Within GGA-PBEsol, the (001) surface of RbHgBr3 (C2/m) (20.4 Å film) is found to have a theoretical E_gap of 2.27 eV.
The (101) surface plane of Au₃BiMg₂ (P4/mmm) (12.7 Å thick layer) was studied in HSE, where its theoretical E_gap equals 0.00 eV.
Within HSE, O₄TiV (I4₁md) (remark: doubtful) is found to have a theoretical E_gap of 1.62 eV.
Within HSE, the (112̄0) surface plane of GeMoO₂ (R3̄m) (4.2 Å thick layer) is found to have a theoretical E_gap of 0.00 eV.
Within HSE, a film, in (112̄0) orientation, of CoCu₃Ni (roughly 7 Å in thickness, outermost Co sites occupied by Ru) is found to have a theoretical E_gap of 0.00 eV.
Ge₂K₂O₇Pb₂ (P3̄) was studied in HSE, where its theoretical E_gap equals 4.22 eV.
The (112̄0) surface plane of AlBaMgPd (R3m) (6.7 Å thick layer) was studied in HSE12s, where its theoretical E_gap equals 0.00 eV.
The (010) surface of Mo2SiGe3 (Cm) (9.8 Å film) was studied in LDA, where its theoretical E_gap equals 0.00 eV.
Ca₃SeTe₂ (P3̄m1) was studied in MS1, where its theoretical E_gap equals 2.03 eV.
The (100) surface plane of Cs₂SbTl (Imm2) (11.5 Å thick layer) was studied in HSE, where its theoretical E_gap equals 0.59 eV.
Within r²SCAN, the (100) surface plane of AuBaMg₂Zn (I4mm) (6.7 Å thick layer) is found to have a theoretical E_gap of 0.00 eV.
When bulk BiMnO3 (monoclinic distorted perovskite, C2/c) is measured, the band gap is 0.9 eV (powder, soft X-ray emission and absorption). The (100) surface plane of BiMnO₃ (Pnma) (11.2 Å thick layer) was studied in r2SCAN+rVV10, where its theoretical E_gap equals 0.34 eV.
The (112̄0) surface plane of Sc₂SeTe (R3̄m) (13.8 Å thick layer) was studied in r²SCAN, where its theoretical E_gap equals 0.00 eV.
Within GGA-PBEsol, In₄SbSe₃ (I4/mmm) is found to have a theoretical E_gap of 0.00 eV.
Within HSE, B₂Hf₃ (P4/mbm) is found to have a theoretical E_gap of 0.00 eV.
Within evGW0@r2SCAN, SSe₄TeZn₆ (C222) is found to have a theoretical E_gap of 2.70 eV.
Nb₂Si₆Ti (C222) was studied in HSE, where its theoretical E_gap equals 0.00 eV.
A film, in (010) orientation, of Mo₂RhTa₃ (slab thickness ca. 13 Å, Miller indices {110} in the underlying cubic lattice, Cr substitution at the outermost Mo positions) was studied in HSE, where its theoretical E_gap equals 0.00 eV.
Within HSE, the (010) surface plane of Pb₄Se₂SnTe₃ (C2/m) (4.4 Å thick layer) is found to have a theoretical E_gap of 1.78 eV.
Within HISS, the (112̄0) surface plane of Br₃InSn (R3c) (4.0 Å thick layer) is found to have a theoretical E_gap of 3.87 eV.
PS₄Sc (P1̄) was studied in sX-LDA, where its theoretical E_gap equals 2.41 eV.
Within HSE, the (11-20) surface of Zr4ZnGaC2 (P-6m2) (6.6 Å film) is found to have a theoretical E_gap of 0.00 eV.
The (100) surface plane of Be₂HgS₆Zn₃ (C2) (5.6 Å thick layer) was studied in HSE, where its theoretical E_gap equals 3.26 eV.
The (100) surface plane of Cl₆K₂LiSc (I4/m) (3.4 Å thick layer) was studied in HSE, where its theoretical E_gap equals 3.74 eV.
Zr3CrO (Cmcm) was studied in GGA-PBEsol, where its theoretical E_gap equals 0.00 eV.
The (001) surface plane of Nb₅Ru₆Ta (Immm) (12.6 Å thick layer) was studied in HSE, where its theoretical E_gap equals 0.00 eV.
Within HSE, Au₂Ba₂O₈Sr₃ (Fmm2) is found to have a theoretical E_gap of 2.99 eV.
Within GGA-PBEsol, Cs2FeF4 (I4/mmm) is found to have a theoretical E_gap of 0.00 eV.
Within HSE, a film, in (110) orientation, of TiV₅ (slab thickness ca. 14 Å, Miller indices {211} in the underlying cubic lattice, Nb substitution at the outermost V positions) is found to have a theoretical E_gap of 0.00 eV.
Experimentally, P2Si (Pnma) has an optical gap of 2.06 eV (5.5 K, A-exciton photoluminescence). o-P₂Si (Pnma) was studied in HISS, where its theoretical E_gap equals 2.27 eV.
Within r²SCAN, the (001) surface of Pd6Au5Ag (P2/m) (6.9 Å film) is found to have a theoretical E_gap of 0.00 eV.
PtOF2 (Pca21) was studied in HSE06+D3, where its theoretical E_gap equals 2.39 eV.